According to PET-MAD-S 1.6+D3(BJ) (machine-learned potential), monoclinic ordered Ga0.8Al0.2As0.2P0.2Sb0.6 in Cm (+3% strain applied along the [001] axis) has a V/N of 25.8 Å³ per atom.
At the PBE level, trigonal CdCuAl2 in P-3m1 shows a V/N of 19.0 Å³ per atom.
At the PBEsol level, monoclinic Al3PAs2 in Cm shows a V/N of 22.1 Å³ per atom.
According to SevenNet-0 (machine-learned potential), Sr2ZrTiO6 in P4mm has a V/N of 13.7 Å³ per atom.
According to PET-OMat-S (machine-learned potential), GeSi4C in Imm2 has a V/N of 17.3 Å³ per atom.
According to r2SCAN, rhombohedral ordered Sc0.5Ga0.5N in R-3m (under biaxial strain of +0.5% in the (10-10) plane) has a V/N of 10.5 Å³ per atom.
According to PBEsol, cubic AuInV4Se8 in F-43m has a V/N of 21.6 Å³ per atom.
According to PBEsol, monoclinic PtPdNi2 in C2/m has a V/N of 12.9 Å³ per atom.
Experiment gives Ta (Im-3m) a volume of 18.01 Å³/atom (diffraction). According to PW91, bcc Ta has a V/N of 18.3 Å³ per atom.
As measured, Si (Fd-3m) has a volume of 20.02 Å³/atom (diffraction). At the SCC-DFTB (tight binding) level, hexagonal diamond Si in P63/mmc shows a V/N of 20.4 Å³ per atom.
At the PBEsol level, PtTl4 in Im-3m (at 2 GPa) shows a V/N of 27.0 Å³ per atom.
According to PBEsol, monoclinic Ga2AlSb3 in Cc has a V/N of 28.7 Å³ per atom.